orthorhombic MgIn₂SnN₄ (Pmm2); BLYP (remark: doubtful: it includes the strain energy of another functional's geometry); formation enthalpy: 0.10 eV atom⁻¹
trigonal TaWN₂ (P3̄m1); PET-MAD-S 1.6 (machine-learned potential); volume: 10.4 Å^3/atom
wilkmanite (trinickel tetraselenide) (C2/m); r2SCAN; volume: 16.6 Å^3/atom; vs observed: volume = 16.79 Å³/atom (diffraction)
orthorhombic Cl (chlorine) (Pbca), at 4 GPa; HSE12s; calculated band gap: 3.73 eV
trigonal MgCdZn₄O₆ (P3), +1.5% (0001) biaxial strain; HSE06; length of lattice vector a: 5.840 Å; c: 5.204 Å; crystallographic density Dx: 5.339 g/cm3; nearest-neighbor distance averaged over all atoms: 1.999 Å; d_min(O–first shell): 1.954 Å; first-shell O bond distance (max.): 2.258 Å
tetragonal Sc₃Fe₂Cu (P4/mmm); PBEsol (remark: doubtful); c: 9.450 Å
tetragonal Pb₄Ga₄GeS₁₂ (P4̄2₁c), +1.2% (001) biaxial strain; PBEsol; strain energy Es: 1.292 meV/atom; average in-plane stress (tensile positive): 0.738 GPa
C5H6N4S (P21); HSE06+D3; volume: 10.7 Å^3/atom
r-boron nitride (R3m), at 6 GPa; B3LYP; calculated smallest valence-to-conduction band gap at the same k-point: 6.542 eV; vs observed: BN (hexagonal (h-BN), P63/mmc): smallest direct gap = 6.4 eV (film, 300 K, photocurrent spectroscopy)
monoclinic CuSnBiSb (Pm); MACE-MPA-0 (machine-learned potential); volume: 31.7 Å^3/atom
triclinic C₁₆H₁₁ClO (P1); LDA (remark: doubtful); electron effective mass: 6.07 m₀
HoSCl (Pmmn), at 8 GPa; LDA; max. atomic spin moment ms: 3.955 μB
orthorhombic HfV₂N (Cmmm); PBEsol+DMFT; maximum dynamically screened moment of a d shell in the paramagnetic state: 0.293 μB; largest instantaneous d-shell moment m_inst: 1.841 μB; QP mass enhancement: 1.302
tetragonal Al₅Ni₄ (I4/mmm); OFR2; density of states N(E) averaged over approximately EF ± 0.2 eV: 0.390 states/eV per atom
tetragonal GeS₂ (germanium(IV) sulfide) (P4₂/nmc), at 2 GPa; rVV10 (remark: doubtful); hole effective mass (harmonic mean over directions): 1.274 m₀
rhombohedral Lu₄ZrSn₃O₁₄ (R3̄m), at the lattice parameters of Lu₄Sn₃GeO₁₄; HSE06; calculated band gap: 5.02 eV